Q: What does r2SCAN give for As3 In4 N1 in P-4m2?
A: The a-axis lattice constant is 4.136 Å and the c-axis lattice parameter is 11.53 Å.

Task: estimate the r2SCAN result for Ir3 Mo1 Ti4 in Fmmm (remark: doubtful: the k-mesh, or the interpolation on it, may be too coarse).
Answer: a-axis lattice constant 6.220 Å and b-axis length 6.252 Å

Task: estimate the r2SCAN result for Si substituting for As (next to 4 Ga) in InGa2P2As in Pmm2 (1 in 4).
Answer: a-axis lattice constant 3.955 Å, b-axis length 3.998 Å, c-axis lattice parameter 17.26 Å, mean distance between the dopant and its 4 nearest neighbours 2.408 Å and change in cell volume per atom -0.285 %

In the lab, GdOCl (P4/nmm) shows a = 3.95, c = 6.672 Å (powder X-ray diffraction).
Task: estimate the PBEsol result for matlockite-type GdOCl.
Answer: a-axis lattice constant 3.900 Å and c-axis lattice parameter 6.649 Å